DFT results

At the optB88-vdW level, orthorhombic ReMo2WS8 in Pmm2 (+0.75% uniaxial strain parallel to [001]) (remark: doubtful: the average over energy may be far from the value at the Fermi level itself, and can even change the other way) shows a density of states within about 0.4 eV of the Fermi level of 0.235 states/eV per atom.
According to SevenNet-0 (machine-learned potential), Ba$_{2}$HfPbO$_{6}$ in P4/mmm, tetragonal (remark: without LO-TO splitting) has a highest zone-center phonon of 660 cm⁻¹.
In experiments on Pt3Mn (Pm-3m), the ordered moment is 3.6 μB (for Mn, 77 K, neutron diffraction with magnetization). At the r2SCAN level, Cu3Au-type Pt$_{3}$Mn shows a density of states within about 0.2 eV of the Fermi level of 0.679 states/eV per atom, a spin polarisation near the Fermi level of 16.09 % and a largest spin moment on one atom of 4.055 μB.
According to optB88-vdW, ordered In$_{0.2}$Ga$_{0.8}$N in R3m, rhombohedral (remark: doubtful: it includes the strain energy of another functional's geometry) has a formation energy of -0.6 eV per atom.
According to rev-vdW-DF2, VMoSe$_{4}$ in P2$_{1}$/m, monoclinic has a magnetic moment of 0.1 μB per atom.
According to LDA, tantalum dioxide bromide (TaO$_{2}$Br) in P4/mmm, tetragonal has a computed band gap of 1.2 eV.
According to r2SCAN, cubic perovskite CaNiH$_{3}$ has a formation energy of -0.5 eV per atom.
At the PET-MAD-S 1.6 (machine-learned potential) level, ordered Cd$_{0.25}$Zn$_{0.75}$S$_{0.75}$Se$_{0.25}$ in Cm, monoclinic shows a lowest optical phonon at the zone centre (negative if imaginary) of 51.59 cm⁻¹.
At the PBEsol level, ZrCrCSi in R3m shows a density of states within about 0.2 eV of the Fermi level of 0.639 states/eV per atom and a mean Fermi velocity of 2.093 10⁵ m/s.
At the SCAN level, AuB$_{3}$As$_{3}$ in Pm, monoclinic shows a density of states within about 0.2 eV of the Fermi level of 0.209 states/eV per atom.
Measurements on unstrained Ag (Fm-3m) find a band gap of 0 eV (a metal, no gap). According to LDA, metallic silver (Ag) in R$\bar{3}$m, rhombohedral (under uniaxial strain of -3% in the [1$\bar{1}$00] direction) has a computed band gap of 0.0 eV.
At the r2SCAN level, Sc2YAlO6 in R3 shows a volume of 11 Å³ per atom.
At the PBE level, TiHfCN in R3m (+1% uniaxial strain along [11-20]) shows a lattice constant c of 15.36 Å, a density of 9.423 g/cm³, a mean distance to the nearest neighbour of 2.203 Å, a shortest distance from Hf to its first shell of neighbours of 2.251 Å, a longest distance from Hf to its first shell of neighbours of 2.267 Å and a mean transverse strain of -0.208 %.
At the Stillinger-Weber (force field) level, CdZn4Se5 in I-4m2 (+0.8% uniaxial strain along [110]) shows a volume of 24 Å³ per atom.
At the PBE level, Mg$_{5}$Cd$_{2}$O$_{7}$ in C2/m, monoclinic shows a computed smallest direct gap of 2.490 eV.
According to PBEsol, ordered Sc$_{0.75}$Al$_{0.25}$N in Cm, monoclinic (remark: doubtful: it relaxed to a cell whose proportions differ from the given one's by over 8%) has a hole mass (harmonic mean over directions) of 0.375 m_e.